DFT results

C₅H₁₂Cl₂N₄OZn (space group P1̄, No. 2) (at 1.5 gigapascals) was studied in r²SCAN+D3(BJ), where its volume per atom equals 9.4 Å³/atom. Experiment gives C5H12Cl2N4OZn (P-1) at ambient pressure a volume of 11.14 Å³/atom (100 K, diffraction).
A sheet of PdNb2Se6 was studied in r²SCAN+rVV10, where its density of states N(E) averaged over approximately EF ± 0.2 eV equals 0.156 states/eV per atom.
Within DFT-r2SCAN, Y3Au2Mg3 (space group P-62m) (on the lattice of Y3Au2Ag3) is found to have a density of states N(E) averaged over approximately EF ± 0.2 eV of 0.891 states/eV per atom.
Within DFT-r2SCAN, In2Se (space group Fmm2) (at 6 GPa) is found to have a volume per atom of 22.4 Å³/atom.
TaScBa₂O₆ (space group P4/mmm, No. 123) (uniaxial strain ε = -0.5% along [001]) was studied in DFT-PBEsol, where its calculated energy band gap equals 1.06 eV. When unstrained TaScBa2O6 (Fm-3m) is measured, the band gap is 4.66 eV (powder, diffuse reflectance).
Within DFT-PBEsol, orthorhombic PbCsBr₃ is found to have a volume per atom of 36.6 Å³/atom. Experiment gives it a volume of 39.66 Å³/atom (293 K, diffraction).
Within DFT-HSE06, In₅CuNi₂ (space group Imm2, No. 44) (at 4 gigapascals) is found to have a density of states N(E) averaged over approximately EF ± 0.2 eV of 0.341 states/eV per atom.
SbCr₂AlO₆ (space group R3, No. 146) was studied in DFT-r2SCAN, where its C44 equals 96.59 GPa, its largest local magnetic moment (spin contribution) equals 2.597 μB, its Poisson's ratio (Voigt–Reuss–Hill average) equals 0.316, its aggregate compressional wave velocity VP equals 7.534 km s⁻¹, its polycrystalline transverse sound velocity equals 3.911 km s⁻¹ and its Debye temperature ΘD from the average sound velocity equals 594.5 K.
Within DFT-PBEsol, CoW₂Ta₂ (space group I4/mmm, No. 139) (in the unit cell of Ta₂W₂Ru) is found to have a magnetic moment per atom of 0.31 μ_B/atom.
Within GW (G0W0@PBE), LiBGeO₄ (space group I4̄, No. 82) (+0.5% (110) biaxial strain) is found to have a calculated smallest direct gap of 7.777 eV.
Within HISS, Mn₂GeCl₆ (space group C2/m, No. 12) (in the unit cell of Mn₂GeBr₆) is found to have a calculated energy band gap of 4.68 eV.
Within DFT (LDA), AlV₂ (space group I4/mcm, No. 140) (remark: doubtful: it includes the strain energy of another functional's geometry) is found to have a ΔE (vs. I4/mmm phase) of 275.4 meV/atom.